DFT results

Crystal	Space group	experimental value	Method	Result
AgBiP2Se6	R-3	-	r2SCAN+rVV10	highest mode slope 2.8 cm-1/GPa; highest mode Gruneisen parameter 0.14; least Gruneisen parameter of modes from 50 cm-1 0.07; bulk modulus 23 GPa
ordered Hg0.4Cd0.4Zn0.2Se	I-4m2, No. 119	-	r2SCAN+rVV10	highest mode slope 4.4 cm-1/GPa; highest mode Gruneisen parameter 1.19; least Gruneisen parameter of modes from 50 cm-1 -1.3; bulk modulus 56 GPa
ZrSiTe	P4/nmm, No. 129	bulk modulus = 40.9 GPa (single crystal, high-pressure single-crystal X-ray diffraction)	r2SCAN+rVV10	highest mode slope 4.7 cm-1/GPa; highest mode Gruneisen parameter 0.50; least Gruneisen parameter of modes from 50 cm-1 -0.1; bulk modulus 36 GPa
ScNi4As2	P4_2/mnm, No. 136	-	r2SCAN	highest mode slope 3.9 cm-1/GPa; highest mode Gruneisen parameter 2.19; least Gruneisen parameter of modes from 50 cm-1 1.0; bulk modulus 168 GPa
BaSn	Cmcm, No. 63	-	r2SCAN	highest mode slope 6.2 cm-1/GPa; highest mode Gruneisen parameter 1.30; least Gruneisen parameter of modes from 50 cm-1 0.7; bulk modulus 30 GPa
PtTe	R-3m	-	r2SCAN+rVV10	highest mode slope 2.4 cm-1/GPa; highest mode Gruneisen parameter 0.66; least Gruneisen parameter of modes from 50 cm-1 0.5; bulk modulus 48 GPa
Mn2CoGe	Imm2, No. 44	-	r2SCAN	highest mode slope 4.1 cm-1/GPa; highest mode Gruneisen parameter 1.73; least Gruneisen parameter of modes from 50 cm-1 1.42; bulk modulus 115 GPa
beta-HfMo2O8	C2/c, No. 15	-	r2SCAN	highest mode slope -0.5 cm-1/GPa; highest mode Gruneisen parameter -0.05; bulk modulus 98 GPa